DFT results

- cubic Laves phase MgZn2: r²SCAN DOS within ~0.2 eV of E_F 0.215 states/eV per atom
- rhombohedral Cu2 O5 Zn3 (#160), on the lattice of Cd2Zn3O5: PBE theoretical energy gap 0.0 eV
- tetragonal Cs2 I6 Pb1 Sn1 (#83): PET-OMat-S (machine-learned potential) E_f -1.1 eV per atom
- tetragonal Ge1 S2 Sc2 Te2 (#119): MACE-MPA-0 (machine-learned potential) E_f -0.9 eV per atom
- tetragonal Ca2 O6 Sn1 Zr1 (#123): PBE (remark: doubtful) direction-averaged hole mass m_h (harmonic mean) 1.387 m_e
- rock-salt HfN (Fm-3m): PBEsol (remark: without LO-TO splitting) highest optical phonon frequency at Γ 511 cm⁻¹
- cubic Ag1 I6 Lu1 Na2 (#225): PBE0@PBE theoretical E_g (direct) 3.794 eV
- ZrMoO5 (Pm), +2% biaxial strain in the (010) plane, other dimensions held: MACE-MPA-0 (machine-learned potential) total energy per atom referenced to zero strain 9.103 meV/atom, average in-plane stress (tensile positive) 4.460 GPa
- tetragonal Ba2 O6 Ru1 Sn1 (#123): PBEsol (remark: doubtful: it includes the strain energy of another functional's geometry) E_f -2.2 eV per atom
- rhombohedral ordered Ga0.5Al0.5N (#166): PET-MAD-S 1.6+D3(BJ) (machine-learned potential) lowest zone-center optical phonon frequency (negative if imaginary) 203.5 cm⁻¹
- trigonal Pt1 S4 Sn1 (#164), +1.5% biaxial strain in the (0001) plane: LDA theoretical energy gap 0.2 eV
- rhombohedral ordered ZrGe0.5Si0.5O4 (#160): MACE-MPA-0+D3(BJ) (machine-learned potential) volume per atom 25 Å³ per atom
- YAlO3 (Imma), -0.75% uniaxial strain along [001]: AM05 m_e* 0.79 m_e
- geikielite (magnesium titanate): revPBE volume per atom 11 Å³ per atom [experiment: volume 10.25 Å³/atom (diffraction)]
- orthorhombic Cd2 Hg1 S1 Se2 (#44): PET-OMat-S (machine-learned potential) Hill shear modulus 14.85 GPa, Hill-averaged Young's modulus 40.18 GPa, Poisson's ratio from the Hill-averaged bulk and shear moduli 0.353, longitudinal wave speed c_L in a polycrystal 3.332 km s⁻¹, shear sound speed (polycrystalline) 1.587 km s⁻¹, Debye temperature Θ_D from the average sound velocity 173.2 K
- Ta2W3Nb (Cmm2): MACE-MPA-0 (machine-learned potential) Hill shear modulus 85.49 GPa, Hill-averaged Young's modulus 231.6 GPa, Poisson's ratio from the Hill-averaged bulk and shear moduli 0.355, longitudinal wave speed c_L in a polycrystal 4.835 km s⁻¹, shear sound speed (polycrystalline) 2.295 km s⁻¹, Debye temperature Θ_D from the average sound velocity 298.0 K
- orthorhombic Co5 Fe4 Ni1 (#65): EAM (force field) (remark: without LO-TO splitting) highest optical phonon frequency at Γ 321 cm⁻¹
- rhombohedral As1 Hg2 I1 (#160): LDA DOS within ~0.2 eV of E_F 0.096 states/eV per atom
- Cd2SSe (Pm): HSE06@PBE theoretical E_g (direct) 1.621 eV
- tetragonal ordered In0.5Ga0.5N (#115): LDA volume per atom 13 Å³ per atom
- trigonal C2 Mo3 N4 Ti3 (#156): MS2 (remark: doubtful: it includes the strain energy of another functional's geometry) E_f -0.8 eV per atom
- Co4GeSi (P-6m2): PBE DOS within ~0.2 eV of E_F 1.008 states/eV per atom
- 10H-silicon carbide (#156), +1.2% biaxial strain in the (0001) plane: PBEsol theoretical E_g (direct) 3.009 eV [experiment: unstrained SiC (cubic, F-43m): smallest direct gap 6.0 eV (300 K)]
- orthorhombic Mo2 Re1 Se8 W1 (#25): optB88-vdW DOS within ~0.4 eV of E_F 0.237 states/eV per atom
- orthorhombic Hf1 O8 Si1 Zr2 (#38): r²SCAN+rVV10 (remark: doubtful) direction-averaged hole mass m_h (harmonic mean) 2.189 m_e
- Ta3V (P2/m), +1.6% biaxial strain in the (001) plane: PBEsol maximum distance from Ta to its first-shell neighbors 3.306 angstrom, lattice strain Δd/d_0 of the (001) planes -1.903 %
- InGa2Al3N6 (P31m): r²SCAN compression modulus 193 GPa
- tetragonal ordered In0.25Sc0.5Ga0.25N (#119): PET-OMat-S (machine-learned potential) volume per atom 12 Å³ per atom
- GeScSbTe4 (R3m), +1.6% biaxial strain in the (0001) plane: rev-vdW-DF2 total energy per atom referenced to zero strain 3.201 meV/atom, average in-plane stress (tensile positive) 1.074 GPa
- tetragonal Al2 Ga1 N4 Y1 (#111): PET-OMat-S (machine-learned potential) volume per atom 13 Å³ per atom
- trigonal C1 Nb3 P2 (#164): RPBE DOS within ~0.4 eV of E_F 0.673 states/eV per atom
- zinc-blende AlP (F-43m), +1.6% biaxial strain in the (001) plane: GFN1-xTB (tight binding) lowest zone-center optical phonon frequency (negative if imaginary) 357.4 cm⁻¹